{"compound": "CuF6Sb", "space_group": "#225", "system": "Cu_Sb^{0} defect, 32 atoms/cell", "method": "PBEsol+DMFT", "largest lasting moment of a d shell in the paramagnet [μB]": 0.977, "largest instantaneous moment of a d shell [μB]": 0.998}
{"compound": "AlNiP", "system": "(110) film, ≈12-Å-thick layer with the outermost Al substituted by In, indices in the ordered crystal's lattice basis", "method": "PBEsol+DMFT", "largest lasting moment of a d shell in the paramagnet [μB]": 0.087, "largest instantaneous moment of a d shell [μB]": 0.975, "mass enhancement of the quasiparticles": 1.131}
{"compound": "O5SeU", "space_group": "#11", "system": "sheet, 1 monolayer", "method": "rVV10", "electron affinity [eV]": 5.29}
{"compound": "GePt8", "space_group": "#139", "system": "(100) surface, slab thickness = 4.1 Å", "method": "SCAN+rVV10", "density of states within about 0.2 eV of the Fermi level [states/eV per atom]": 1.815}
{"compound": "Pd2RhSn3Y3", "space_group": "#189", "method": "mBEEF", "remark": "doubtful: it includes the strain energy of another functional's geometry", "formation energy [eV/atom]": -1.10}
{"compound": "Au4In3Pd2", "space_group": "#15", "method": "r²SCAN", "volume [Å³/atom]": 18.2}
{"compound": "AlAs2Ga3Sb2", "space_group": "#35", "system": "Va_As^{0} defect, 32 atoms/cell", "method": "HSE", "theoretical gap between filled and empty levels [eV]": 0.000}
{"compound": "FeGa2Ir3", "space_group": "#123", "system": "(101) surface, slab thickness = 8.5 Å", "method": "GGA-PBEsol", "surface energy [J/m2]": 2.45}
{"compound": "Cd5OS4", "space_group": "#119", "method": "LDA", "hole mass (harmonic mean over directions) [m_e]": 0.177}
{"compound": "CNb2Se2", "system": "P_C defect in a sheet, 1-in-9 replacement", "method": "GGA-PBEsol", "substitution energy [eV]": 0.26}
{"compound": "Mo4Si3Ta", "space_group": "#15", "system": "Mo_Ta^{0} defect, 32-atom supercell, referenced to the pure elements", "method": "r²SCAN", "formation energy [eV]": -0.02}
{"compound": "BCa3Ir2", "space_group": "#15", "system": "(100) surface, slab thickness = 13.4 Å", "method": "r²SCAN+D3(BJ)-ATM", "work function [eV]": 3.00}
{"compound": "NbO", "space_group": "Pm-3m", "method": "sX-LDA", "density of states within about 0.4 eV of the Fermi level [states/eV per atom]": 0.291}
{"compound": "AgAu2BaGa", "space_group": "#119", "system": "Va_Au^{0} defect, 25-atom supercell, referenced to the pure elements", "method": "HSE", "remark": "doubtful: it includes the strain energy of another functional's geometry", "formation energy [eV]": 0.52}
{"compound": "Hf2Rh3Y", "space_group": "#123", "method": "optB88-vdW", "density of states within about 0.4 eV of the Fermi level [states/eV per atom]": 0.718}
{"compound": "CuCo2As2O8", "space_group": "P-1", "system": "(001) surface, 18.7 Å film", "method": "r²SCAN+rVV10", "surface energy [J/m2]": 0.65}
{"compound": "La3MnGaS7", "space_group": "P63", "system": "Se substituting for S (site 1 of 3), 1 in 14", "method": "SevenNet-0 (machine-learned potential)", "remark": "not the ground state", "substitution energy [eV]": 0.32}
{"compound": "S3Sb2", "space_group": "#11", "system": "sheet, layer count 2", "method": "r²SCAN+rVV10", "electron effective mass [m_e]": 0.28}
{"compound": "IrPdSnZn", "space_group": "#119", "system": "Va_Sn^{0} defect, 32 atoms/cell", "method": "SOGGA11", "density of states within about 0.4 eV of the Fermi level [states/eV per atom]": 0.316}
{"compound": "Fe4SSb4Se3", "space_group": "#1", "method": "GGA-PBEsol", "electron effective mass [m_e]": 0.86}
{"compound": "InGaAl2O6", "space_group": "R-3", "system": "Cd substituting for In, 1 in 4", "method": "r²SCAN", "net spin moment of the cell [μB]": 1, "largest spin moment on one atom [μB]": 0.117}
{"compound": "Co3Ge2Sn", "space_group": "#191", "system": "Va_Sn^{0} defect, 36 atoms/cell", "method": "r²SCAN", "density of states within about 0.4 eV of the Fermi level [states/eV per atom]": 0.564, "spin polarisation near the Fermi level [%]": -19.39, "net spin moment of the cell [μB]": 3.639, "largest spin moment on one atom [μB]": 0.883}
{"compound": "CoMn2O6", "space_group": "#12", "method": "r²SCAN+rVV10", "remark": "not the ground state", "formation energy [eV/atom]": -1.68}
{"compound": "RhCoZnSn", "space_group": "F-43m", "method": "MS-B86bl", "remark": "doubtful: it includes the strain energy of another functional's geometry", "formation energy [eV/atom]": -0.27}
{"compound": "tetragonal F2Mg", "method": "LDA", "volume [Å³/atom]": 10.7, "experiment": "volume 10.87 Å³/atom (diffraction)"}
{"compound": "HfSb2", "space_group": "#129", "system": "Ta_Hf defect, 1-in-8 replacement", "method": "r²SCAN+SOC", "density of states within about 0.4 eV of the Fermi level [states/eV per atom]": 0.321}
{"compound": "C3NTi3V", "space_group": "#160", "system": "(11-20) surface, slab thickness = 4.5 Å", "method": "LDA", "work function [eV]": 4.27}
{"compound": "NbMoN", "space_group": "P4/nmm", "system": "(101) surface, 11.4 Å film", "method": "GGA-PBEsol", "density of states within about 0.2 eV of the Fermi level [states/eV per atom]": 0.521}
{"compound": "CoTi2Si2", "space_group": "P4/mbm", "system": "(100) surface, 5.9 Å film", "method": "HSE", "density of states within about 0.2 eV of the Fermi level [states/eV per atom]": 0.562}
{"compound": "NaLiAu2Br4", "space_group": "P2/m", "method": "HSE", "hole mass (harmonic mean over directions) [m_e]": 1.291}
{"compound": "Ba5N6SrTa2", "space_group": "#38", "method": "LAK", "remark": "doubtful: it includes the strain energy of another functional's geometry", "energy of mixing from Sr3TaN3 and Ba3TaN3 in the Cmcm structure [meV/atom]": 16.16}
{"compound": "CrMo2N4W", "space_group": "#187", "system": "(11-20) surface, slab thickness = 7.0 Å", "method": "HSE03+SOC", "density of states within about 0.2 eV of the Fermi level [states/eV per atom]": 0.322}